X2-Lu2SiO5: theory against experiment

Poisson's ratio. Measurements give 0.24 (polycrystal, 295 K, impulse excitation). Calculations give 0.24 with r2SCAN meta-GGA.

Lattice thermal conductivity at 300 K. Measurements give 4.9 W/(m K) (thermal conductivity, monoclinic, single crystal, 303 K, undoped) and 5.3 W/(m K) (thermal conductivity, monoclinic C, single crystal). Calculations give 3.5 W/(m K) with r2SCAN meta-GGA, 3.46 W/(m K) with Boltzmann equation in the hybrid HSE06 and 3.53 W/(m K) with Boltzmann equation in r²SCAN.

Volume. In the lab it is 12.86 Å³/atom (293 K, diffraction). Calculations give 12.8 Å³/atom with r2SCAN meta-GGA, 12.62 Å³/atom with r²SCAN+rVV10 and 12.98 Å³/atom with HSE06 hybrid DFT.

Density. Experiment gives 7.4 g/cm³ (298 K, Ce-activated) and 7.35 g/cm³ (single crystal). Calculations give 7.42 g/cm³ with r2SCAN meta-GGA, 7.53 g/cm³ with r²SCAN+rVV10 and 7.33 g/cm³ with HSE06 hybrid DFT.

Young's modulus. Measurements give 176 GPa (polycrystal, 295 K, impulse excitation). Calculations give 169 GPa with r2SCAN meta-GGA and 169 GPa with r²SCAN+rVV10.

Shear modulus. Measurements give 71 GPa (polycrystal, 295 K, impulse excitation). Calculations give 69 GPa with r²SCAN+rVV10 and 68 GPa with r2SCAN meta-GGA.